DFT (PBE) gives GeHfO₄ (space group #187) a computed band gap of 4.42 eV. WC gives K₃ClI₂ (space group #164) (-2.4% biaxial strain in the (11-20) plane) a computed band gap of 3.83 eV. rev-vdW-DF2 predicts that Mo₃WHf₂N₆ (space group #156) (at 4 GPa) has a computed band gap of 0.00 eV. DFT (PBEsol) gives SnMnCu₂ (space group #63) (-2.25% biaxial strain in the (100) plane, other dimensions held) a computed band gap of 0.00 eV. r2SCAN+rVV10 predicts that Li₆SiWTe₈ (space group #111) (-0.8% biaxial strain in the (001) plane) has a computed band gap of 0.00 eV. DFT (PBE) gives a two-dimensional crystal of CdCaCl₄ a computed band gap of 4.22 eV. DFT (PBEsol) gives NiNbGe₂Si₂ (space group #5) a computed band gap of 0.00 eV. DFT (PBE) gives FePI (space group #31) (-2% uniaxial strain along [010]) a computed band gap of 0.44 eV. HSE06 hybrid DFT gives SnGeTe4 (space group P-3m1) a computed band gap of 0.00 eV. DFT (PBEsol) gives NiPdCo₂ (space group #166) (-2% biaxial strain in the (0001) plane) a computed band gap of 0.00 eV. DFT (PBE) predicts that Pb₃Ba (space group #166) (+1.5% shear strain between [0001] and [11-20]) has a computed band gap of 0.00 eV. In the lab, unstrained Pb3Ba (R-3m) shows a band gap of 0 eV (a metal, no gap). DFT (PBEsol) predicts that TaScSr₂O₆ (space group #123) has a computed band gap of 1.33 eV. HSEsol gives Cs2ScAgCl6 (space group P4/mmm) a computed band gap of 3.29 eV. r2SCAN meta-GGA gives CaGe₂ (space group #191) (on the lattice of EuGe2) a computed band gap of 0.00 eV. B3LYP predicts that Zn₄CdMgO₆ (space group #156) has a computed band gap of 2.12 eV. HSE06@PBE predicts that YGe2InTe5 (space group P3m1) has a computed band gap of 0.47 eV. GW (G0W0@PBE) predicts that w-BN has a computed band gap of 6.89 eV. Experimentally, BN (phase not stated) has a band gap of 6.4 eV (300 K, indirect). DFT (PBEsol) gives TiRbSSe (space group #25) (on the lattice of KTiSSe) a computed band gap of 0.00 eV. PBE0@PBE predicts that NaYSe2 (space group R-3m) has a computed band gap of 3.57 eV. MS2 gives W₂NaO₄ (space group #227) a computed band gap of 0.00 eV. HSEsol gives ordered Na₀.₅Li₀.₅Se (space group #156) a computed band gap of 1.18 eV. RPBE gives LiRbFBr (space group #160) a computed band gap of 4.71 eV. r2SCAN meta-GGA predicts that Ruddlesden–Popper Ti₃La₂Na₂O₁₀ has a computed band gap of 2.59 eV. Measurements on it find a band gap of 3.5 eV (powder). HSE06 hybrid DFT gives Ge2Sc2S2Te3 (space group Cm) (at 3 GPa) a computed band gap of 0.99 eV. PBE+D3(BJ) predicts that AlB7N8 (space group Fmm2) (at 1 GPa) has a computed band gap of 3.55 eV. LDA (VWN) predicts that ordered Sn₀.₅Si₀.₅O₂ (space group #65) (-1% biaxial strain in the (001) plane) has a computed band gap of 2.23 eV. WC predicts that TiHfBa₂O₆ (space group #225) has a computed band gap of 2.40 eV. In the lab, BaHf0.5Ti0.5O3 (alloy, amorphous) shows an optical gap of 4.6 eV (film, direct allowed transition fit, spectroscopic ellipsometry). HSEsol gives spinel CdCr2S4 (space group Fd-3m) a computed band gap of 1.55 eV. In experiments on CdCr2S4 (Fd-3m), the optical gap is 1.57 eV (optical absorption edge at room temperature). PBE+D3(BJ) gives NbW3Se8 (space group Pmm2) (-3% biaxial strain in the (010) plane) a computed band gap of 0.00 eV. DFT-LDA predicts that rutile TiO2 (space group P42/mnm) (-1.5% biaxial strain in the (110) plane) has a computed band gap of 1.83 eV. Experiment gives unstrained TiO2 (rutile, P42/mnm) a band gap of 3.0 eV (direct). GW (G0W0@PBEsol) predicts that MoSTe (space group #8) (+1.5% uniaxial strain along [001]) has a computed band gap of 0.91 eV. DFT (PBE) gives TiAl₂SrO₆ (space group #121) a computed band gap of 1.38 eV.